Simulation summary

Within LDA, WVS4 (Cmmm) is found to have a magnetic moment of 0.00 μB/atom.
Ti3VC2N2 (R-3m) (+0.8% uniaxial strain along [0001]) was studied in PET-OMAD-S (machine-learned potential), where its energy relative to the unstrained cell equals 0.656 meV/atom and its uniaxial stress, positive in tension equals 2.873 GPa.
SiC (Imm2) was studied in SevenNet-0 (machine-learned potential), where its lowest optical phonon at the zone centre (negative if imaginary) equals 222.8 cm⁻¹.
Within PBE, CaZn3O4 (P3m1) is found to have a formation energy of -1.89 eV/atom.
Within HSE06@PBE, Sr2H2ClBr (P4mm) is found to have a theoretical smallest direct gap of 5.053 eV.
WMoN2 (P3m1) was studied in SevenNet-0 (machine-learned potential) (remark: without LO-TO splitting), where its highest zone-center phonon equals 696 cm-1.
Within LAK, BiVO4 (P-4m2) (on the lattice of BiNbO4) is found to have a density of states within about 0.2 eV of the Fermi level of 0.275 states/eV per atom and a largest spin moment on one atom of 0.978 μB.
CrS2 (Fd-3m) (started as Fd-3m) was studied in LDA, where its magnetic moment equals 0.67 μB/atom.
Within GFN1-xTB (tight binding), WMoS3Se (R3m) (-3% biaxial strain in the (0001) plane) is found to have a theoretical band gap of 0.92 eV.
rock-salt GdN (+1% biaxial strain in the (110) plane) was studied in r²SCAN+D3(BJ), where its magnetic moment equals 3.50 μB/atom. Experiment gives unstrained GdN (Fm-3m) a saturation moment per atom of 3.3 μB (0 K).
Within r²SCAN+D3(BJ), Na3V6N11 (P4bm) (+3.6% biaxial strain in the (100) plane) is found to have a theoretical smallest direct gap of 1.360 eV.
Within HSE06@PBE, TaSbO5 (I4mm) (at 4.5 GPa) is found to have a theoretical smallest direct gap of 3.889 eV.
Within PBE, AgAl3 (Cmmm) is found to have a volume of 16.8 Å³/atom.
IrCo3 (P-6m2) (+1% biaxial strain in the (0001) plane) was studied in LDA, where its magnetic moment equals 1.14 μB/atom.
Li5Sn2Mn5O12 (C2) was studied in r2SCAN, where its magnetic moment equals 1.00 μB/atom.
Within PBEsol+SOC, InAl (Pm-3m) (on the lattice of InSn) is found to have a density of states within about 0.2 eV of the Fermi level of 0.510 states/eV per atom and a mean Fermi velocity of 12.99 10⁵ m/s.
Within PBE+D3(BJ), TiSSe (P3m1) is found to have a density of states within about 0.4 eV of the Fermi level of 0.400 states/eV per atom.
Within LDA, FeNbS2Te2 (P-6m2) (remark: doubtful) is found to have a formation energy of -0.39 eV/atom.
Within PBE, KScHf2O6 (Amm2) (remark: doubtful) is found to have an electron effective mass of 2.29 m_e.
TiMoS4 (P-6m2) was studied in LDA (remark: doubtful: the average over energy may be far from the value at the Fermi level itself, and can even change the other way), where its density of states within about 0.2 eV of the Fermi level equals 0.229 states/eV per atom.
Within PBEsol, CoNi3 (Cmmm) is found to have a lattice constant a of 4.893 Å, a lattice constant b of 6.959 Å, a lattice constant c of 2.439 Å, a density of 9.398 g/cm³, a mean distance to the nearest neighbour of 2.439 Å and a shortest distance from Co to its first shell of neighbours of 2.439 Å.
epsilon-Ag3Sn (Pmmn) was studied in PBEsol, where its lattice constant a equals 4.786 Å, its lattice constant b equals 5.922 Å, its lattice constant c equals 5.124 Å, its density equals 10.12 g/cm³ and its mean distance to the nearest neighbour equals 2.917 Å. Experiment gives it a = 4.78, b = 5.968, c = 5.184 Å (diffraction, on the paper's own axes) and a density of 9.93 g/cm³ (Cu3Ti type (oP8)).
Within PBE0@PBE, Mg4ZrN4 (P-43m) (+1% biaxial strain in the (001) plane) is found to have a theoretical band gap of 4.11 eV.
LuYO3 (P3m1) was studied in WC, where its theoretical smallest direct gap equals 4.298 eV.
Within PBEsol, LiCaN (Pnma) (+2% biaxial strain in the (001) plane, other dimensions held) is found to have a static dielectric constant of 13.7.
Within PET-MAD-S 1.6 (machine-learned potential), HfPtSi (F-43m) (+2% biaxial strain in the (110) plane) is found to have an energy relative to the unstrained cell of 12.38 meV/atom and a mean in-plane stress, positive in tension of 5.143 GPa.
Within PET-OMat-S (machine-learned potential), MgHg3S3Se (R3m) is found to have a shear modulus (Hill average) of 16.21 GPa, a Young's modulus (Hill average) of 43.68 GPa, an elastic constant C11 of 72.04 GPa, an elastic constant C12 of 39.03 GPa, an elastic constant C13 of 32.60 GPa and an elastic constant C33 of 77.07 GPa.
Bi2TeSe (P3m1) (+1.5% biaxial strain in the (0001) plane) was studied in MACE-MPA-0+D3(BJ) (machine-learned potential), where its volume equals 32.0 Å³/atom.
Within PBEsol, ZrSi3O8 (C2/m) is found to have a mean distance from the Zr site to its 6 nearest neighbours of 2.048 Å.
Within mBJ, Pb2TiZrO6 (P4/mmm) (remark: doubtful) is found to have an electron effective mass of 1.01 m_e.
Within PBE, LiAlSn2O6 (P4/mmm) is found to have a volume of 12.8 Å³/atom.
Within LDA, NbWS4 (P-6m2) (-1% biaxial strain in the (0001) plane) is found to have a density of states within about 0.2 eV of the Fermi level of 0.407 states/eV per atom, an energy relative to the unstrained cell of 3.357 meV/atom and a mean in-plane stress, positive in tension of -2.935 GPa.